Simulation summary

PBE0 gives wurtz-kesterite Li$_{2}$ZnSnSe$_{4}$ (using the r²SCAN-relaxed structure) a calculated minimum direct band gap of 3.23 eV. In the lab, it shows a band gap of 1.87 eV (monoclinic). RPBE predicts that pyrite FeS$_{2}$ has a v$_{L}$ of 7.97 km s⁻¹, a transverse speed of sound of 5.09 km s⁻¹ and a Debye temperature of 696 K. Measurements on FeS2 (Pa-3) find a longitudinal speed of sound of 8.1 km/s (pyrite), a transverse speed of sound of 5.05 km/s (pyrite, mean value for mineral) and a Debye temperature of 630 K (representative value). r2SCANh gives α-Ca a B$_{0}$ of 18 GPa. When it is measured, the bulk modulus is 17.6 GPa. PBE0 predicts that Heusler Fe$_{2}$VSn has a length of lattice vector a of 6.101 Å. Experimentally, it has a = 5.959 Å (diffraction). r2SCAN gives AuCl3 [P21/c] a volume of 28.0 A^3/atom. In experiments on it, the volume is 26.81 Å³/atom (diffraction). r2SCAN+U gives LiMnPO4 [Pnma] a length of lattice vector a of 10.440 Å, a lattice parameter b of 6.105 Å and a lattice parameter c of 4.728 Å. Experimentally, it has a = 10.46, b = 6.1, c = 4.744 Å (diffraction, on the paper's own axes). G0W0 and the Wannier-Mott model, for the lowest exciton, which may be dark or indirect gives monoclinic Te3 Tl2 [Cc] (lattice parameters and atomic positions from r2SCAN+rVV10) (remark: estimated for the indirect exciton, with the direct one at 1.11 eV, and with the binding by the Wannier–Mott model) a calculated optical gap E$_{opt}$ of 0.73 eV. In experiments on Te3 Tl2 (C2/c), the band gap is 0.7 eV (single crystal, conductivity and Hall effect). revPBE+D3 gives monoclinic Cd1 Cu1 O6 Se2 [P2$_{1}$/c] a length of lattice vector a of 7.597 Å, a lattice parameter b of 10.450 Å, a lattice parameter c of 7.234 Å and a unit cell parameter beta of 94.06 deg.